Q: What does RPBE give for Rh(111) with Si in a quarter of its top layer (remark: the added element's arrangement is assumed)?
A: The work function φ is 4.81 eV.

Q: What does RPBE//rev-vdW-DF2 give for the (213) surface of Al3Ti (space group I4/mmm) (outer planes as cut: Al/Al/Al/Ti at depths of 0.0/0.4/0.7/1.1 Å, axes: 3.8 × 3.8 × 8.6 Å) (remark: not checked against measurements)?
A: The work function φ is 4.08 eV.

Task: estimate the RPBE//rev-vdW-DF2 result for the scandium monosilicide (1 3 0) surface (space group Cmcm) (outer planes as cut: Sc/Si/Si/Sc at depths of 0.0/0.4/1.7/2.1 Å, axes: 4.0 × 9.9 × 3.7 Å) (remark: not checked against measurements).
Answer: work function φ 3.08 eV

Task: estimate the DFT-PBEsol result for Mo(110) with Ti in a quarter of its top layer (remark: the added element's arrangement is assumed).
Answer: work function φ 4.63 eV

Task: estimate the r²SCAN+rVV10//rev-vdW-DF2 result for the zirconium trialuminide (1 0 1) surface (space group I4/mmm) (outer planes as cut: Al/Al/Zr/Al at depths of 0.0/0.5/1.0/1.5 Å, axes: 4.0 × 4.0 × 17.3 Å) (remark: not checked against measurements).
Answer: work function φ 4.18 eV
Experimentally, ZrAl3 (phase not stated) has a work function of 3.31 eV (1400 K, approximate).

Task: estimate the DFT (r2SCAN) result for the (100) surface of Al (space group Fm-3m) (16.0 Å slab, relaxed in the 1×1 cell, cut between atomic planes 1.99 Å apart).
Answer: work function φ 4.32 eV
In experiments on the (100) surface of Al (Fm-3m), the work function is 4.2 eV (single crystal, (100) face, photoelectric).

Q: What does r²SCAN+rVV10//rev-vdW-DF2 give for the (331) surface of NiSi2 (space group Fm-3m) (outer planes as cut: Ni/Si/Si/Ni at depths of 0.0/0.3/0.9/1.2 Å) (remark: not checked against measurements)?
A: The work function φ is 4.78 eV.
In experiments on NiSi2 (Fm-3m), the work function is 5.03 eV.

Q: What does r²SCAN+rVV10 give for Cu(100) with Mn in a quarter of its top layer (remark: the added element's arrangement is assumed)?
A: The work function φ is 4.37 eV.

Q: What does r²SCAN+rVV10//rev-vdW-DF2 give for the platinum monosilicide (0 0 1) surface (space group Pnma) (outer planes as cut: Si/Pt/Pt/Si at depths of 0.0/0.7/1.3/2.0 Å, axes: 5.7 × 3.6 × 6.0 Å) (remark: not checked against measurements)?
A: The work function φ is 4.90 eV.
In experiments on PtSi (Pnma), the work function is 4.97 eV.

Q: What does RPBE//rev-vdW-DF2 give for the (100) surface of RhSi (space group Pnma) (outer planes as cut: Si/Rh2/Si/Si at depths of 0.0/1.0/2.1/2.8 Å, axes: 5.6 × 3.1 × 6.4 Å) (remark: not checked against measurements)?
A: The work function φ is 4.69 eV.

Q: What does rev-vdW-DF2 give for the (0001) surface of WAl5 (space group P6322) (outer planes as cut: Al3/Al2W/Al3/Al2W at depths of 0.0/2.2/4.4/6.6 Å) (remark: not checked against measurements)?
A: The work function φ is 4.47 eV.

Task: estimate the r²SCAN+rVV10//rev-vdW-DF2 result for the CuAl (3 1 0) surface (space group C2/m) (outer planes as cut: Cu/Cu/Al/Cu at depths of 0.0/0.3/0.5/0.8 Å, axes: 12.1 × 4.1 × 6.9 Å) (remark: not checked against measurements).
Answer: work function φ 4.59 eV

Task: estimate the optB88-vdW//rev-vdW-DF2 result for the pentamolybdenum trisilicide (1 1 0) surface (space group I4/mcm) (outer planes as cut: Mo2/Mo2Si2/Mo2/Si at depths of 0.0/1.4/2.7/3.6 Å, axes: 9.7 × 9.7 × 4.9 Å) (remark: not checked against measurements).
Answer: work function φ 4.07 eV

Q: What does DFT (r2SCAN) give for the ruthenium monoaluminide (1 1 1) surface (space group Pm-3m) (complementary Ru and Al terminations from cleaving a 0.86 Å interplanar gap, 15.5 Å slab, geometry optimized with 1×1 periodicity) (remark: r2SCAN probably overstates the clean faces' magnetism)?
A: The work function φ (on the side cut with Ru outermost) is 4.37 eV and the work function φ (on the side cut with Al outermost) is 4.52 eV.

Task: estimate the LDA on rescaled PBEsol geometries result for the (111) surface of Ir (space group Fm-3m) (unreconstructed) (remark: not checked against measurements).
Answer: work function φ 5.86 eV
Measurements on Ir (fcc, Fm-3m) find a work function of 5.7 eV ((111) face).

Q: What does DFT-PBEsol give for the cobalt disilicide (3 3 5) surface (CaF2 type, unreconstructed, vicinal of (111), intact Si-Co-Si terrace layer, lowest-energy edge (PBEsol, midpoint μ), min. CN = 5 at Si, ΔN_Si = +1 per period vs. bulk + terraces) (remark: not checked against measurements)?
A: The work function φ is 4.92 eV.

Task: estimate the LDA on rescaled PBEsol geometries result for the (111) surface, terminated by nitrogen atoms, of titanium(III) nitride (space group Fm-3m) (assuming the surface does not reconstruct) (remark: not checked against measurements).
Answer: work function φ 7.31 eV

Task: estimate the optB88-vdW//rev-vdW-DF2 result for the trimolybdenum silicide (2 1 1) surface (space group Pm-3n) (outer planes as cut: Mo2Si2/Mo2/Mo2/Mo2Si2 at depths of 0.0/0.5/1.5/2.0 Å) (remark: not checked against measurements).
Answer: work function φ 4.33 eV

Task: estimate the r²SCAN+rVV10//rev-vdW-DF2 result for the scandium trialuminide (2 1 0) surface (space group Pm-3m) (outer planes as cut: Al2/AlSc/Al2/AlSc at depths of 0.0/0.9/1.8/2.7 Å) (remark: not checked against measurements).
Answer: work function φ 4.64 eV

Task: estimate the r²SCAN+rVV10 result for Ru(0001) with 25% of its top-layer atoms replaced by Cu (remark: the slab's magnetism may be an artefact; the added element's arrangement is assumed).
Answer: work function φ 5.00 eV

Q: What does DFT-PBEsol give for 1 ML pseudomorphic Mo/W(110) (remark: the added element's arrangement is assumed)?
A: The work function φ is 4.65 eV.

Q: What does DFT (r2SCAN) give for the (111) surface of ZnS (space group F-43m) (18.7 Å slab, relaxed in the 1×1 cell, cut between atomic planes 2.34 Å apart, with Zn outermost on one side and S on the other) (remark: may depend on the slab's thickness)?
A: The work function φ (on the side cut with Zn outermost) is 3.01 eV and the work function φ (on the side cut with S outermost) is 7.45 eV.

Task: estimate the r²SCAN+rVV10//rev-vdW-DF2 result for the dinickel silicide (0 0 1) surface (space group Pnma) (outer planes as cut: Ni/Ni/Si/Ni at depths of 0.0/0.7/1.3/1.7 Å, axes: 5.0 × 3.7 × 7.0 Å) (remark: not checked against measurements).
Answer: work function φ 4.75 eV
Measurements on Ni2Si (Pnma) find a work function of 4.94 eV.

Q: What does r²SCAN+rVV10//rev-vdW-DF2 give for the titanium disilicide (1 3 1) surface (space group Fddd) (outer planes as cut: TiSi2/TiSi/Si/TiSi2 at depths of 0.0/1.7/1.8/2.3 Å, axes: 4.8 × 8.3 × 8.5 Å) (remark: not checked against measurements; the surface reconstructs far from this termination)?
A: The work function φ is 4.04 eV.
Experimentally, TiSi2 (Fddd) has a work function of 3.95 eV.